DFT results

| Formula | Space group | Case | Method | Remark | net spin moment [μ_B/atom] | experiment |
|---|---|---|---|---|---|---|
| Fe₂Ni (010) surface | Immm | 5.1 Å thick | PBEsol | - | 2.09 | - |
| MoFeCuMg (110) surface | P4mm | 7.5 Å thick | PBE | - | 0.65 | - |
| InCo | Pm-3m | - | PBEsol | - | 0.15 | - |
| CeLaAl₂Si₂ (010) surface | Imm2 | 8.5 Å thick | PBE | - | 0.18 | - |
| Cr₃PtSe₈ | - | atomically thin sheet | r2SCAN | - | 0.59 | - |
| Mn₃ZnN | Pm-3m | - | PBEsol | - | 0.76 | - |
| Cr₂GaC MAX phase (10-10) surface | P6₃/mmc | 7.4 Å thick | r2SCAN | - | 0.94 | - |
| orthorhombic MnP (100) surface | - | 10.4 Å thick | PBE | - | 0.93 | - |
| GdInN₂ (11-20) surface | R-3m | 3.5 Å thick | HSE06+D3(BJ) | - | 1.75 | - |
| L21 MnAu₂Al (110) surface | - | 9.0 Å thick | PW91 | - | 1.05 | - |
| Ti3Co3Si2Ge | P-6 | - | revPBE | - | 0.06 | - |
| NiCu₄ | - | film with its surfaces parallel to the (001) planes, approx. thickness: 11 Å, orientation: {311} (parent cubic basis), substitution: Fe for outermost Cu | PBEsol | - | 0.69 | - |
| Ni₃Pd | Pmmn | - | PBE | - | 0.58 | Ni0.75Pd0.25 (alloy, Fm-3m): saturation moment per atom 0.59 μB |
| bcc Fe (001) surface | - | 8.5 Å thick | WC | - | 2.60 | - |
| TiAl | - | (110) film, about 8 Å thick ({100} on the underlying cubic axes), with Hg for the outermost Al | PBEsol | - | 0.05 | - |
| L12-ordered Fe₃Pt (111) surface | - | 6.4 Å thick | PBEsol | - | 2.21 | - |
| Fe₂CoPt (010) surface | Immm | 4.3 Å thick | PBE | - | 2.08 | - |
| FeCoNi | Imm2 | - | r2SCAN | - | 1.75 | Fe0.3333Co0.3333Ni0.3333 (alloy, Fm-3m): saturation moment per atom 1.7 μB (5 K, SQUID magnetometry) |
| AgIr | P4/mmm | - | PBEsol | doubtful | 0.29 | - |
| CdMnS₂ (11-20) surface | R3m | 6.1 Å thick | HSE06 | not the ground state | 1.25 | - |
| MoN | - | film with its surfaces parallel to the (11-20) planes, ~9 Å thick, outermost Mo replaced by Ti | PBE | - | 0.09 | - |
| Ni₃Fe | I4/mmm | - | PW91 | - | 1.15 | Ni3Fe (Cu3Au type, Pm-3m): saturation moment per atom 1.2 μB (0 K, ordered state) |
| Fe₃Ge (111) surface | Pm-3m | 4.2 Å thick | PBE | - | 1.74 | - |
| Mn2SiGe | P21 | (001) surface, 4.6 Å film | PBE | - | 1.19 | - |
| Co₂Cu (100) surface | I4/mmm | 5.1 Å thick | PBE | - | 1.22 | - |
| CoNiCu (11-20) surface | P3m1 | 4.9 Å thick | r2SCAN | - | 0.88 | - |
| NiAs-type MnTe (10-10) surface | - | 11.0 Å thick | PBE | not the ground state | 2.07 | - |
| NaMnP (100) surface | P4/nmm | 9.4 Å thick | LDA | - | 0.62 | - |
| L12 PtNi3 | Pm-3m | - | TPSS | - | 0.61 | saturation moment per atom 0.415 μB (Cu3Au type, 0 K, ordered state) |
| MnVBi₂ (11-20) surface | P-3m1 | 8.4 Å thick | PBE | - | 1.43 | - |
| NiCu | - | film with its surfaces parallel to the (11-20) planes, thickness ≈ 7 Å, indexed as {110} in the underlying cubic cell | PBEsol | - | 0.19 | - |
| HfVO4 | P21 | (001) surface, 14.9 Å film | vdW-DF-cx | - | 0.17 | - |